First-principles data

## tetragonal Hg₈SeTe₇ (P-42m)
DFT-r2SCAN results
V/N: 35 Å³/atom

## tetragonal AuCuHgGeS₄ (I-4)
PET-OMAD-S (machine-learned potential) results
V/N: 21 Å³/atom

## trigonal Zr₂PdPt₃Al₂ (P3m1)
optB86b-vdW results
V/N: 17 Å³/atom

## orthorhombic MgAgZn (Imma)
WC results
V/N: 17 Å³/atom

## SrPdTe (I41md)
DFT-r2SCAN results
V/N: 27 Å³/atom

## LiTaSe2 (P-6m2)
DFT-r2SCAN results
V/N: 19 Å³/atom

## Mn2CoAl (F-43m), -0.5% uniaxial strain along [001]
DFT-HSE06 results
V/N: 13 Å³/atom

## trigonal Ti₆O (P-31m), +2% strain applied along the [11-20] axis
DFT-r2SCAN results
V/N: 15 Å³/atom
measured: unstrained Ti6O (P-31m): volume 15.43 Å³/atom (diffraction)

## monoclinic NaIn₂GaI₄ (P2/m), -1.5% strain applied along the [001] axis
rev-vdW-DF2 results
V/N: 38 Å³/atom

## monoclinic Ba₂LaNbO₆ (C2/m), +2% strain applied along the [010] axis
PET-MAD-S 1.6+D3(BJ) (machine-learned potential) results
V/N: 16 Å³/atom
measured: unstrained Ba2LaNbO6 (C2/m): volume 16.10 Å³/atom (diffraction)

## cubic Co₃Ge (Pm-3m)
DFT-PBEsol results
V/N: 11 Å³/atom

## monoclinic Si (silicon) (C2/m)
EDIP (force field) results
V/N: 21 Å³/atom
measured: Si (Fd-3m): volume 20.02 Å³/atom (298 K, diffraction)

## triclinic InPS₃Se (P1), +3% strain applied along the [001] axis
DFT-PBEsol results
V/N: 25 Å³/atom

## TaNi5Al4 (P4/mmm)
DFT-r2SCAN results
V/N: 12 Å³/atom

## tetragonal AuAgIn₄ (P4/mmm)
r²SCAN+SOC results
V/N: 24 Å³/atom

## monoclinic GaAlS₂Se (Cm)
r²SCAN+D3(BJ) results
V/N: 23 Å³/atom

## AgCd2InS4 (I-42m)
DFT-r2SCAN results
V/N: 25 Å³/atom

## RhSn2 (Fm-3m), +1% biaxial strain in the (001) plane
N12 results
V/N: 21 Å³/atom
measured: unstrained RhSn2 (I4/mcm): volume 19.25 Å³/atom (diffraction)

## tetragonal K₂Li₂SeTe (P4mm)
WC results
V/N: 27 Å³/atom

## monoclinic CsRbLi₂HfSe₄ (P2)
DFT-r2SCAN results
V/N: 31 Å³/atom

## rhombohedral Ba₂AgAs (R-3m)
PET-OMat-S+D3(BJ) (machine-learned potential) results
V/N: 39 Å³/atom

## orthorhombic Sc₂InN₃ (Immm), +2% strain applied along the [100] axis
DFT-PBEsol results
V/N: 12 Å³/atom

## monoclinic HgGaAlTe₂Se₂ (C2)
r²SCAN+D3(BJ) results
V/N: 29 Å³/atom

## tetragonal Pt₂CuZn (I4/mmm)
DFT-r2SCAN results
V/N: 14 Å³/atom